DFT results

DFT-PBEsol run on ordered In0.75Ga0.25S, two-dimensional crystal finished: unit cell dimension a = 3.764 Å, cell length b = 6.533 Å, mean nearest-neighbor separation = 2.446 Å, thickness t measured between outermost atomic centres = 5.147 Å, maximum distance from Ga to its first-shell neighbors = 2.627 Å
DFT-PBE run on B2AlAsSb2 (space group P3m1, No. 156) finished: direction-averaged hole mass m_h (harmonic mean) = 0.237 m_e
r²SCAN+rVV10 run on RuTi intermetallic (space group Pm-3m, No. 221), on the lattice of RuAl finished: computed band gap = 0.00 eV; vs measured: unstrained RuTi (B2, Pm-3m): band gap = 0 eV (a metal, no gap)
MACE-MPA-0 (machine-learned potential) run on CaInCo2Al8 intermetallic (space group Cmmm, No. 65) finished: G_H = 37.51 GPa, Young's modulus E in the Hill approximation = 97.01 GPa
DFT-PBEsol run on Fe2Co2Pd3Ni (space group P2/m) finished: computed band gap = 0.00 eV
DFT-PBE run on lithium lead hydride LiPbH3 (space group Pm-3m, No. 221) finished: bulk modulus B = 46 GPa
PBE+D3 run on Al3P2As (space group P3m1) (remark: without LO-TO splitting) finished: highest-frequency Γ mode without LO–TO splitting = 437 1/cm
DFT-PBE run on Y3Mn8Pb4 intermetallic (space group P63mc, No. 186) finished: cell volume per atom = 19.4 Å³/atom
DFT-PBE run on Zr4N4SO (space group Cm, No. 8) finished: first-shell ⟨d⟩ at the Zr site = 2.125 Å
DFT (r2SCAN) run on ruthenium nickel germanide RuNiGe2 (space group Pmc21, No. 26), +2.4% biaxial strain in the (001) plane finished: maximum distance from Ni to its first-shell neighbors = 2.520 Å, lattice strain perpendicular to the (001) planes = -1.752 %
DFT-PBE run on molybdenum germanide MoGe3 (space group Pm-3n, No. 223) finished: cell volume per atom = 16.3 Å³/atom
BLYP run on Li3AsO4 (lithium arsenate) (space group Pmn21, No. 31) finished: cell volume per atom = 11.4 Å³/atom
PET-OMAD-S (machine-learned potential) run on SnSi4C5 (space group P3m1) finished: C44 = 116.5 GPa
DFT-PBE run on InHgAsS3 (space group Cc), +0.75% biaxial strain in the (001) plane finished: unit cell dimension a = 7.109 Å, cell length b = 11.82 Å, c-axis lattice parameter = 8.164 Å, mass density = 5.052 g/cm3, mean nearest-neighbor separation = 2.433 Å, distance from arsenic to the closest atom in its first coordination shell = 2.267 Å
DFT-PBEsol run on rhombohedral antimony (space group R-3m, No. 166), -2% biaxial strain in the (0001) plane (remark: without LO-TO splitting) finished: highest-frequency Γ mode without LO–TO splitting = 134 1/cm; vs measured: unstrained Sb (R-3m): highest zone-centre phonon = 150.8 cm⁻¹ (single crystal, 290 K, femtosecond pump-probe reflectivity)
DFT (r2SCAN) run on tetragonal perovskite VPbO3, +0.75% biaxial strain in the (001) plane finished: unit cell dimension a = 3.819 Å, c-axis lattice parameter = 4.662 Å, mass density = 7.475 g/cm3, mean nearest-neighbor separation = 1.941 Å, distance from oxygen to the closest atom in its first coordination shell = 1.657 Å, maximum distance from O to its first-shell neighbors = 1.990 Å; vs measured: unstrained VPbO3 (tetragonal perovskite, P4mm): a = 3.804, c = 4.677 Å (neutron powder diffraction)
DFT (r2SCAN) run on scandium indium nitride Sc2InN3 (space group P-3m1, No. 164) finished: computed band gap = 1.19 eV
DFT (LDA) run on CdCl2-type nickel chloride, -2% biaxial strain in the (0001) plane (remark: doubtful) finished: conduction-band effective mass = 1.41 m_e
PBE+D3(BJ) run on ordered Hg0.5Zn0.5S (space group P3m1, No. 156) finished: lowest ω_opt(Γ) (< 0 if imaginary) = 36.75 1/cm
LAK run on Ta5Al2C3 (space group R-3m) finished: cell volume per atom = 13.9 Å³/atom
MACE-MPA-0 (machine-learned potential) run on cobalt platinum lead germanide Co2Pt2PbGe (space group P-6m2, No. 187) finished: lowest ω_opt(Γ) (< 0 if imaginary) = -41.25 1/cm
DFT (r2SCAN) run on Cu2O (space group Pn-3m), at 4 GPa finished: unit cell dimension a = 4.217 Å, mass density = 6.339 g/cm3, mean nearest-neighbor separation = 1.826 Å, distance from copper to the closest atom in its first coordination shell = 1.826 Å, maximum distance from Cu to its first-shell neighbors = 1.826 Å, (V − V_0)/V_0 = -2.877 %; vs measured: Cu2O (Pn-3m) at ambient pressure: a = 4.27 Å; Cu2O (cubic, Pn-3m) at ambient pressure: density = 6 g/cm³
DFT (LDA) run on GeH (germanium monohydride) (space group P42/mmc, No. 131) finished: D(E) averaged from about 0.2 eV below to about 0.2 eV above E_F = 0.285 states/eV per atom, average Fermi velocity = 11.41 10⁵ m/s
PBE+U run on lithium manganese titanium oxide Li2MnTi3O8 (space group R-3m, No. 166) finished: magnetic moment = 0.00 Bohr magnetons per atom
DFT-PBE run on Ti5C2N3 (space group I4/mmm), +3% uniaxial strain along [001], other dimensions held finished: mean nearest-neighbor separation = 2.140 Å, distance from carbon to the closest atom in its first coordination shell = 2.140 Å, maximum distance from C to its first-shell neighbors = 2.212 Å
DFT-PBE run on α-zirconium, +3% biaxial strain in the (10-10) plane, other dimensions held (remark: without LO-TO splitting) finished: highest-frequency Γ mode without LO–TO splitting = 116 1/cm
MACE-MPA-0 (machine-learned potential) run on iron cobalt nitride Fe2Co2N (space group P4/mmm, No. 123) (remark: without LO-TO splitting) finished: highest-frequency Γ mode without LO–TO splitting = 595 1/cm
r²SCAN+rVV10 run on ordered PbHf0.5Ti0.5O3 (space group P4mm, No. 99) finished: Debye temperature derived from elastic moduli = 351.1 K
CHGNet 0.3.0 (machine-learned potential) run on ordered AlP0.5As0.5 (space group P3m1, No. 156), -1% biaxial strain in the (0001) plane finished: cell volume per atom = 21.8 Å³/atom
MACE-MPA-0 (machine-learned potential) run on potassium bismuth hafnium oxide KBiHf2O6 (space group Amm2, No. 38) finished: cell volume per atom = 14.5 Å³/atom
PET-OMat-S (machine-learned potential) run on TaZrSiGe (space group Pmm2, No. 25) finished: cell volume per atom = 17.6 Å³/atom
PET-OMat-S (machine-learned potential) run on Na3ZnCl5 (space group I4/mcm) finished: enthalpy of formation = -1.66 eV per atom